SrCa2Pd2 (P4/mbm)
functional: MACE-MPA-0 (machine-learned potential)
remark: without LO-TO splitting
highest optical phonon frequency at Γ: 173 cm^-1

orthorhombic La2AsTe (Pmmn)
functional: LDA+SOC
density of states N(E) averaged over approximately EF ± 0.4 eV: 0.470 states/eV per atom

Pb4CdS5 (Immm), (100) surface, 6.1 Å film
functional: HSE06
theoretical band gap: 0.0 eV

rhombohedral SnAsTe3 (R3m), 2D slab, 2L
functional: r2SCAN+rVV10
energy of cleavage: 0.4 J m-2

monoclinic Cs4Sb2O5 (Cm)
functional: PBEsol
remark: doubtful
average electron effective mass: 1.21 m_e

triclinic Bi2Ti4O11 (P-1), Se_O defect (site 5 of 6), 1/22 substitution
functional: r2SCAN
substitution energy E_sub: 5.1 eV

tetragonal CaSc4Ga5 (P4/mmm)
functional: PBEsol
E_form: -0.6 eV per atom

tetragonal SrRhAl4Si2 (P4/mmm), Ga_Al defect, 1/16 substitution
functional: PET-OMAD-S (machine-learned potential)
substitution energy E_sub: 0.2 eV

hexagonal Ta2WMoP4 (P-6m2)
functional: PBEsol
bulk elastic modulus: 230 GPa

Nb3WMo8 (Immm), (001) surface, 9.5 Å film
functional: PBEsol
specific surface energy: 3.8 J m-2

In4Ga2PAs5 (Pmm2), Ge substituting for As (site 3 of 5), 1 in 10
functional: HSE06
remark: doubtful: it includes the strain energy of another functional's geometry
substitution energy E_sub: 1.6 eV

tetragonal BaPdSnSi2 (I4mm), Pd_Si^{0} defect, 25 atoms per supercell, pure elements as reference
functional: HSE06
remark: doubtful: it includes the strain energy of another functional's geometry
formation enthalpy: -0.4 eV

tetragonal Ti3Ag2 (I4/mmm), Ti_Ag^{0} defect, 25-atom simulation cell
functional: r2SCAN
density of states N(E) averaged over approximately EF ± 0.4 eV: 1.123 states/eV per atom

Ruddlesden-Popper K3Cu2F7, V_F^{0} defect (site 3 of 3), 24-atom simulation cell
functional: r2SCAN
mean outward displacement of first-shell atoms from the defect site: -0.055 Å
largest host-atom relaxation distance: 0.240 Å

orthorhombic PtCo3Rh2Al6 (Amm2)
functional: r2SCAN
remark: doubtful
net spin moment: 0.2 μB/atom

tetragonal BeTl2GeTe4 (001) (I-42m), d_slab = 13.1 Å
functional: HSEsol
remark: doubtful: it includes the strain energy of another functional's geometry
specific surface energy: 0.6 J m-2

orthorhombic Al2AsSb (Pmc2_1)
functional: HLE16
orientationally averaged effective hole mass (harmonic average): 0.276 m_e

rhombohedral PdNiF2 (11-20) (R-3m), d_slab = 7.1 Å
functional: BLYP
net spin moment: 0.4 μB/atom

orthorhombic VCu5Al2 (Pmmm), v_Cu^{0} defect (next to 4 Al, 2 Cu and 2 V), 32 atoms per supercell, pure elements as reference
functional: HSE06
remark: doubtful: it includes the strain energy of another functional's geometry
formation enthalpy: 0.9 eV

tetragonal Sc3Rh2Ag (110) (P4/mmm), d_slab = 4.5 Å
functional: r2SCAN+D3(BJ)-ATM
specific surface energy: 1.6 J m-2

VIr8, thin film exposing the (110) face, t_film ≈ 11 Å, surface ∥ parent {100}_cubic, outermost Ir → Rh
functional: r2SCAN
workfunction: 4.8 eV

tetragonal BaMg2As2 (I4/mmm)
functional: HSE06
theoretical largest Eg near the Fermi energy: 1.161 eV
theoretical highest occupied to lowest unoccupied eigenvalue gap: 1.161 eV

SrTiO3 (P21/m), (010) surface, 3.8 Å film
functional: HSE12s
theoretical Eg^dir: 5.295 eV
measured: bulk SrTiO3 (perovskite, Pm-3m): smallest direct gap 3.75 eV (ellipsometry)

monoclinic ZrTi4Pt3Si8 (Pm), Co_Pt defect (site 2 of 3), 1/6 substitution
functional: r2SCAN+rVV10
density of states N(E) averaged over approximately EF ± 0.4 eV: 0.524 states/eV per atom